Simulation summary

- trigonal Hg2SSe (space group P3m1), neutral O interstitial (O_i), referenced to the elemental phases, 36 atoms per supercell, biaxial ε_∥ = -0.75% in (0001): PBE defect formation enthalpy ΔH_f -0.1 eV
- monoclinic Al2TaNbO8 (space group Cm): PBE mean atomic volume 12 A^3/atom
- tetragonal RuIr (space group P4/mmm): PBEsol density of states within about 0.2 eV of the Fermi energy 0.935 states/eV per atom, mean Fermi speed 6.663 10⁵ m/s
- SnSi3H, freestanding sheet, F substitution at the outermost H sites: r2SCAN calculated smallest direct gap 0.966 eV
- CuSe (space group F-43m), (110) surface, 9.6 Å film: PBE+D4 surface energy per unit area 0.7 J/m2
- trigonal Al4TeSe2S (space group P3m1), Sn substitutional on Al (Sn_Al) (site 4 of 4), (0001) biaxial strain ε_∥ = +0.75% (ordered-cell indexing), 6.25% Sn: B3LYP (remark: doubtful) net μ_spin per cell 0.500 μB, largest on-site spin moment 0.038 μB
- tetragonal RuCoSi2 (space group P4/mmm), As substitutional on Si (As_Si), 1 of 16 replaced: PBEsol lattice parameter along the a axis 2.893 Å, c 5.520 Å, average distance from the impurity site to the 14 nearest atoms 2.696 Å, relative change in mean atomic volume 1.120 %
- monoclinic In2AlPAs2 (space group Cm), neutral P antisite on the As site (P_As) (next to 2 Al and 2 In), vs. pure elements, 36 atoms/cell: vdW-DF-cx (remark: doubtful: it includes the strain energy of another functional's geometry) defect formation enthalpy ΔH_f 0.0 eV
- CuSnO2 (space group P4mm), sheet, 3 layers: LDA+U (remark: doubtful) electron work function 5.5 eV
- orthorhombic Cd2Hg2Cl3I5 (space group Pmm2), Al substitutional on Hg (Al_Hg) (next to 4 I), 1 of 4 replaced: PBE+D3(BJ) calculated largest E_g near the Fermi energy 0.866 eV, calculated energy separation between the highest filled and lowest empty states 0.000 eV
- cubic Fe3InC (space group Pm-3m): WC density of states within about 0.4 eV of the Fermi energy 1.002 states/eV per atom, degree of spin polarisation around E_F -39.20 %, largest on-site spin moment 1.119 μB
- tetragonal Na2ClF (space group P4/mmm): SevenNet-0 (machine-learned potential) mean atomic volume 19 A^3/atom
- tetragonal ZnCdSe2 (space group P-4m2): PBE0 calculated band gap E_g 2.2 eV [expt.: ZnCdSe2 (alloy, F-43m): band gap = 2.1 eV (experimental value quoted from Adachi's 2009 compilation)]
- monoclinic Fe2TeSO8F2 (space group C2), neutral O vacancy defect (Vac_O) (site 3 of 4), vs. pure elements, 28 atoms/cell: r2SCAN (remark: doubtful: it includes the strain energy of another functional's geometry) defect formation enthalpy ΔH_f 2.7 eV
- ThGeTe (space group I4/mmm), (100) surface, 6.3 Å film: r2SCAN average nearest-neighbor distance 3.005 Å, film thickness measured between the outermost atomic centers 4.853 Å, shortest interatomic contact 2.579 Å
- hexagonal Mn3Sn (space group P63/mmc), (0001)-oriented surface, 4.2 Å slab: PBE electron work function 4.2 eV